Computed values

formula & space group & system & method & remark & volume [Å³/atom] & experiment \\
\hline
TaBaO$_{3}$ & No. 221 & - & DFT-LDA & - & 13.2 & - \\
Sr2HfTiO6 & P4/mmm & - & DFT (PBEsol) & - & 12.8 & - \\
bismuth tantalate & No. 65 & - & MACE-MPA-0 (machine-learned potential) & - & 14.6 & BiTaO4 (Pnna): volume 13.72 Å³/atom (diffraction) \\
GaInSb$_{2}$ & No. 156 & (0001)-plane biaxial strain: -3% & r²SCAN+rVV10 & - & 30.2 & - \\
TaMo$_{2}$TiSe$_{8}$ & No. 25 & - & rVV10 & - & 22.0 & - \\
W$_{8}$Ti$_{2}$ZrHf & No. 156 & (0001)-plane biaxial strain: +1.2% & PET-MAD-S 1.6 (machine-learned potential) & - & 18.0 & - \\
VTiBe$_{4}$ & No. 216 & (110)-plane biaxial strain: +0.8% & DFT (PBEsol) & - & 10.4 & - \\
magnesium plumbide & No. 225 & external pressure of 4.5 GPa & PET-OMAD-S (machine-learned potential) & - & 24.1 & Mg2Pb (Fm-3m) at ambient pressure: volume 26.38 Å³/atom (293 K, diffraction) \\
Gd$_{2}$GeSi$_{3}$ & No. 62 & - & PBE+U & - & 20.8 & - \\
griceite (lithium fluoride) & - & ε_[001] = -0.5%, uniaxial & MACE-MPA-0 (machine-learned potential) & - & 8.6 & unstrained LiF (Fm-3m): volume 8.17 Å³/atom (diffraction) \\
NiCo$_{2}$Si$_{6}$ & No. 71 & - & DFT (PBE) & - & 12.9 & - \\
CsCl-type lithium auride & No. 221 & - & PW91 & - & 15.4 & - \\
rhodochrosite (manganese carbonate) & No. 167 & (10$\bar{1}$0)-plane biaxial strain: -1.5% & MACE-MPA-0 (machine-learned potential) & - & 10.8 & unstrained MnCO3 (R-3c): volume 10.28 Å³/atom (diffraction) \\
SnGe$_{2}$Se$_{2}$Te & No. 164 & - & DFT (PBE) & - & 26.2 & - \\
Al$_{4}$CuAg & No. 97 & - & MACE-MPA-0 (machine-learned potential) & - & 16.4 & - \\
Sr$_{2}$GeMnO$_{6}$ & No. 164 & external pressure of 3 GPa & MACE-MPA-0 (machine-learned potential) & not the ground state & 12.6 & - \\
Ni$_{2}$Pd & No. 15 & (010)-plane biaxial strain: -1.6% & EAM (force field) & - & 12.2 & - \\
ZnCdTe$_{2}$ & No. 156 & - & DFT (PBEsol) & - & 31.0 & - \\
CaPbSn2O6 & Amm2 & at 8 GPa & SevenNet-l3i5 (machine-learned potential) & - & 12.9 & - \\
AlGa$_{2}$P$_{3}$ & No. 186 & - & r2SCAN meta-GGA & - & 20.3 & - \\
RbTl$_{5}$Cl$_{5}$Br & No. 47 & (001)-plane biaxial strain: -1.6% & PET-OMat-S (machine-learned potential) & - & 35.3 & - \\
Mo$_{4}$SeTe$_{7}$ & No. 156 & ε_[1$\bar{1}$00] = +1%, uniaxial & DFT-LDA & - & 24.2 & - \\
WHfN$_{2}$ & No. 156 & - & PET-OMat-S (machine-learned potential) & - & 13.5 & - \\
LiNaSi$_{2}$ & No. 44 & - & MACE-MPA-0 (machine-learned potential) & doubtful: it relaxed to a cell whose proportions differ from the given one's by over 8% & 23.7 & - \\